DFT-HSE06 run on AgLi₂O₂ (C2/m) finished: computed smallest valence-to-conduction band separation at the same k-point = 2.27 eV, ρ_calc = 4.93 g cm⁻³
r²SCAN+U run on NiO₃Ti (P1) finished: computed smallest valence-to-conduction band separation at the same k-point = 2.91 eV
DFT-HSE06 run on NbO(PO4) (P4/n) finished: computed smallest valence-to-conduction band separation at the same k-point = 5.20 eV
DFT-HSE06 run on Ga₄Hf₃O₁₂ (R3) finished: computed smallest valence-to-conduction band separation at the same k-point = 5.02 eV
DFT-HSE06 run on KTaSe3 (P21/c) finished: computed smallest valence-to-conduction band separation at the same k-point = 0.57 eV
DFT-HSE06 run on Na6Ga5As5O3 (R3m) finished: computed smallest valence-to-conduction band separation at the same k-point = 1.31 eV
r²SCAN+U run on K₃Ni₂O₅ (P1̄) finished: computed smallest valence-to-conduction band separation at the same k-point = 0.91 eV
r²SCAN+rVV10 run on PbBeF4 (P4/n) finished: computed smallest valence-to-conduction band separation at the same k-point = 5.32 eV
r²SCAN+rVV10 run on BrCl₂OP (Pnma) finished: computed smallest valence-to-conduction band separation at the same k-point = 4.61 eV
DFT-HSE06 run on IrLiSnZr (F4̄3m) finished: computed smallest valence-to-conduction band separation at the same k-point = 2.63 eV
r²SCAN+rVV10 run on 1T-SnSe2 (P-3m1) finished: computed smallest valence-to-conduction band separation at the same k-point = 1.43 eV; vs experiment: smallest direct gap 1.62 eV (optical measurement)
PBE0 run on B₂GeO₆Sr (R3̄) finished: computed smallest valence-to-conduction band separation at the same k-point = 7.63 eV, ρ_calc = 4.26 g cm⁻³